[rev-vdW-DF2] Br2Ca3Fe2O5 (I4/mmm), under biaxial strain of -1.5% in the (001) plane: magnetic moment = 0.56 μB per atom
[PBEsol+SOC] CoGaMn (I4mm): magnetic moment = 1.40 μB per atom
[TPSS] Fe5ScTa4 (P4/mmm): magnetic moment = 0.30 μB per atom
[PBEsol] LiO6Ti3 (Cm): magnetic moment = 0.09 μB per atom
[LDA] F6MoPb (P312), [0001] axis strained uniaxially by +3%: magnetic moment = 0.25 μB per atom
[optPBE-vdW] C2Co5Ga (Immm), under biaxial strain of +1% in the (001) plane: magnetic moment = 0.00 μB per atom
[LDA] BiCa2O6Os (R-3), -3% (0001) biaxial strain, out-of-plane dimension fixed: magnetic moment = 0.24 μB per atom
[PBEsol+D3(BJ)] C8H20AsLiO4 (C2/c), at 6 GPa: magnetic moment = 0.06 μB per atom
[vdW-DF2] Al4Co5Cu (P4/mmm), external pressure of 5 GPa: magnetic moment = 0.00 μB per atom
[PBEsol+U] Fe2MgO9Sr3 (P-3m1), -4.5% (0001) biaxial strain, out-of-plane dimension fixed: magnetic moment = 0.00 μB per atom
[PBEsol] MgO5V2 (Cmcm), strained +2.25% in shear between [001] and [100]: magnetic moment = 0.25 μB per atom
[PBEsol] HMnOI (Pmc21), -1% biaxial strain in the (010) plane: magnetic moment = 0.00 μB per atom
[HSE06] La2NiO12Sr2W2 (R-3m): magnetic moment = 0.11 μB per atom; vs measured: La2NiO12Sr2W2 (R-3): saturation moment per atom = 0.1016 μB (powder, 2 K, SQUID saturation magnetization)
[rMGGAC] CrRuGa (P3m1) (remark: doubtful): magnetic moment = 0.14 μB per atom
[HSE06] Pr2Zr2O5S2 (I4/mmm), +3% biaxial strain in the (001) plane: magnetic moment = 0.36 μB per atom
[PBEsol] CsCl-type cobalt monosilicide, [001] axis strained uniaxially by -0.8%: magnetic moment = 0.24 μB per atom
[PBEsol+SOC] CrS (chromium(II) sulfide) (P6_3/mmc) (remark: not the ground state): magnetic moment = 1.80 μB per atom
[mBJ] beta-chromium phosphate, AFM stacking of FM (110) layers: magnetic moment = 0.00 μB per atom
[PBEsol] CuNiPt2Rh (P3m1), external pressure of 3 GPa: magnetic moment = 0.30 μB per atom
[r2SCAN] NpSbTe (P4/nmm): magnetic moment = 1.32 μB per atom
[HSE06] double perovskite Ba2FeMoO6 (Fm-3m), -2.4% biaxial strain in the (110) plane (remark: doubtful): magnetic moment = 0.40 μB per atom; vs measured: unstrained Ba2FeMoO6 (Fm-3m): saturation moment per atom = 0.37 μB (polycrystal, 8 K, SQUID magnetometry)
[vdW-DF-cx] AlNi4W (F-43m) (remark: doubtful): magnetic moment = 0.07 μB per atom
[optPBE-vdW] Al2Co2IrMn2Pd (P-4m2): magnetic moment = 1.12 μB per atom
[HSE06] Au2Cr (Pnma), external pressure of 12 GPa: magnetic moment = 0.00 μB per atom